Computed values

Ti$_3$PdSb$_7$ (Pnma) by r²SCAN -> V/N 21.7 Å^3/atom
FeIrTa$_2$O$_8$ (Cmm2) by r²SCAN+U -> V/N 11.3 Å^3/atom
TlLa4AlTiTa4O20 (P21) by r²SCAN -> V/N 13.2 Å^3/atom
Ta$_2$Ir$_2$AlSb (I$\bar{4}$2d) by GGA-PBEsol -> V/N 18.7 Å^3/atom
LaTeF (P6$_3$/mmc) by r²SCAN+rVV10 -> V/N 24.0 Å^3/atom
W7S22 (P1) by r²SCAN+rVV10 -> V/N 21.8 Å^3/atom
dilead molybdate (Cc) by HSE06+D3 -> V/N 14.7 Å^3/atom [experiment: Pb2MoO5 (C2/m): volume = 17.19 Å³/atom (293 K, diffraction)]
Y$_6$AlGe$_2$S$_{14}$ (P3) by r²SCAN -> V/N 21.3 Å^3/atom
Ca$_4$Bi$_2$S$_7$ (R$\bar{3}$m) by HSE06+D3 -> V/N 23.1 Å^3/atom
Gd$_2$VO$_2$Se$_2$ (R$\bar{3}$m) by r²SCAN -> V/N 18.3 Å^3/atom
Ag$_3$AuIn$_2$(SO$_4$)$_6$ (P$\bar{1}$) by r²SCANh -> V/N 13.7 Å^3/atom
Cd$_2$Zn$_2$PSe$_2$Br (P$\bar{3}$m1) by r²SCAN+rVV10 -> V/N 23.2 Å^3/atom
PbSnNb$_2$S$_4$ (P3m1) by r²SCAN -> V/N 21.9 Å^3/atom
Y$_8$AuIn$_7$O$_{24}$ (P$\bar{1}$) by r²SCANh -> V/N 13.0 Å^3/atom
ScAlF$_6$ (Fm$\bar{3}$m) by r²SCAN -> V/N 13.9 Å^3/atom
Ga2GeSe (I-42d) by r²SCAN -> V/N 23.8 Å^3/atom
Li$_2$WO$_2$(OH)$_4$ (C2/m) by r²SCAN+D4 -> V/N 8.3 Å^3/atom
ScTiN$_2$ (P4/mmm) by r²SCAN -> V/N 10.3 Å^3/atom
Pb$_2$YSbO$_6$ (R3) by r²SCAN -> V/N 14.6 Å^3/atom [experiment: Pb2YSbO6 (C2/c): volume = 14.33 Å³/atom (300 K, diffraction)]
NaSr3Ge2Ta2O12 (Pn-3m) by r²SCAN -> V/N 11.8 Å^3/atom
Ba$_3$Tb$_2$O$_4$(O$_2$)$_2$ (Cmce) by r²SCAN -> V/N 16.9 Å^3/atom
Mn$_4$Pd (I4/m) by r²SCAN -> V/N 14.7 Å^3/atom
RbCuTe (P4/nmm) by r²SCAN+rVV10 -> V/N 28.6 Å^3/atom
NaBeP (P6$_3$/mmc) by r²SCAN+rVV10 -> V/N 16.8 Å^3/atom
Mg$_{15}$BeGe$_{16}$Sb$_{31}$P (P1) by HSEsol -> V/N 29.9 Å^3/atom
In$_5$Bi$_2$ (C2/m) by r²SCAN+rVV10 -> V/N 28.2 Å^3/atom
Cs$_3$SnPo$_3$ (C2/m) by r²SCAN+rVV10 -> V/N 49.5 Å^3/atom
V$_6$WRu (I4/mmm) by r²SCAN -> V/N 13.5 Å^3/atom
Be$_8$Ge$_7$AsP$_{16}$ (P$\bar{4}$) by r²SCANh -> V/N 17.4 Å^3/atom
SnWO4 (Pnna) by r²SCAN -> V/N 13.8 Å^3/atom [experiment: volume = 13.65 Å³/atom (diffraction)]
FrPaO3 (Pm-3m) by r²SCAN+rVV10 -> V/N 17.6 Å^3/atom
NaGdNiWO6 (P21) by HSE06 -> V/N 11.5 Å^3/atom